DFT results

Calculations on the (10-10) surface plane of 2H-Si0.5Ge0.5 (10.1 Å film, hydrogen-capped) with PET-MAD-S 1.6 (machine-learned potential) yield a surface energy relative to the bulk and H2 molecules of 0.280 J/m².
Calculations on the (100) surface plane of tetragonal HfO2 (3.6 Å film) with HSE06@PBE yield a calculated smallest direct gap of 5.731 eV. In experiments on bulk HfO2 (phase not stated), the smallest direct gap is 5.9 eV.
With PBE, we obtain for the (010) surface of Ti2SO in Imm2 (6.1 Å film) a work function of 3.50 eV.
Calculations on a neutral Te vacancy defect (next to 3 Ge and 3 Sb) in a sheet of GeSb2Te4 (28-atom cell) with HSE06@PBE (remark: doubtful) yield an ionization energy of 4.64 eV.
With revPBE, we obtain for the (111) surface plane of CaCd3 in Pm-3m (10.5 Å film) a work function of 2.81 eV.
Calculations on ordered CdIn1.5Ga0.5S4 in C2 with r2SCAN+D3(BJ) (remark: doubtful: it includes the strain energy of another functional's geometry) yield a formation energy of -0.82 eV/atom.
Calculations on a neutral Sb-on-Te antisite (site 2 of 5) in BiSb3SeTe5 in Cm (30-atom cell, from the pure elements) with r2SCAN+rVV10 (remark: doubtful: it includes the strain energy of another functional's geometry) yield a formation energy of 0.73 eV.
With HSE06@PBE, we obtain for the (001) surface plane of ordered Ge0.5Si0.5O2 in P-42_1m (16.7 Å film) an ionization energy of 7.76 eV.
Calculations on the (10-10) surface plane of MoP in P6_3/mmc (5.5 Å film) with PBEsol yield a mean distance to the nearest neighbour of 2.397 Å, a distance between the film's outermost nuclei of 4.690 Å and a shortest distance between two atoms of 2.371 Å.
With PBEsol, we obtain for the (10-10) surface plane of ordered Zr0.5Ti0.5 in P-3m1 (5.3 Å film) a density of states within about 0.2 eV of the Fermi level of 1.643 states/eV per atom.
Calculations on the (110) surface of γ-TiAl in P4/mmm (16.0 Å film) with WC yield a density of states within about 0.2 eV of the Fermi level of 0.998 states/eV per atom.
Calculations on a neutral H vacancy defect in H2CoO2 in C2/m (30-atom cell) with rVV10 yield a mean outward shift of the defect site's first shell of neighbours of 0.107 Å.
Calculations on YScAl3N5 in Imm2 with PBEsol yield a mean distance from Al to its 6 nearest neighbours of 2.147 Å.
With PBEsol, we obtain for sinoite (Si2N2O) a lattice constant a of 8.921 Å, a lattice constant b of 5.518 Å and a lattice constant c of 4.865 Å. In experiments on Si2N2O (Cmc21), a = 8.872, b = 5.492, c = 4.849 Å (diffraction, on the paper's own axes).
Calculations on the (100) surface plane of VMoCo2Si2 in Pmn2_1 (3.5 Å film) with PBEsol yield a density of states within about 0.2 eV of the Fermi level of 1.213 states/eV per atom.
Calculations on InAlO3 in R3m with MACE-MPA-0 (machine-learned potential) (remark: without LO-TO splitting) yield a highest zone-center phonon frequency of 620 cm-1.
With PBE, we obtain for Ga2TeSe in R3m (remark: doubtful: it includes the strain energy of another functional's geometry) a formation energy of -0.44 eV/atom.
Calculations on NiSi2 in Fm-3m with PBEsol yield a lattice constant a of 5.390 Å, a density of 4.871 g/cm³, a mean distance to the nearest neighbour of 2.334 Å and a shortest distance between two atoms of 2.334 Å. Measurements on NiSi2 (Fm-3m) find a = 5.416 Å (cubic) and a density of 4.83 g/cm³ (cubic, 298 K).
With PW91, we obtain for a Ti-on-Nb substitution in Ta2NbC3 in C2/m (1 in 5) a density of states within about 0.4 eV of the Fermi level of 0.331 states/eV per atom.
With HSE06@PBE, we obtain for a sheet of 1T-SnSe2 in P-3m1 (2 layers) a calculated band gap of 1.24 eV. Experiment gives bulk SnSe2 (P-3m1) a band gap of 1.0 eV.
Calculations on the (110) surface plane of ferrite (Fe) (8.0 Å film) with PW91 yield a density of states within about 0.2 eV of the Fermi level of 1.232 states/eV per atom, a spin polarisation near the Fermi level of 13.19 % and a largest spin moment on one atom of 2.466 μB.
Calculations on the (10-10) surface plane of wurtzite GaAs in P6_3mc (10.3 Å film) with r2SCAN yield a mean distance to the nearest neighbour of 2.416 Å, a distance between the film's outermost nuclei of 8.581 Å and a shortest distance between two atoms of 2.356 Å.
Calculations on the (001) surface plane of rock-salt TiN (8.5 Å film) with PBE yield a work function of 2.79 eV. In the lab, TiN (Fm-3m) shows a work function of 3.74 eV.
Calculations on a Si-on-Ga substitution (next to 2 Ga and 10 Pt) in Pt5Ga3 in Cmmm (1 in 12) with PBEsol yield a substitution energy of 0.34 eV.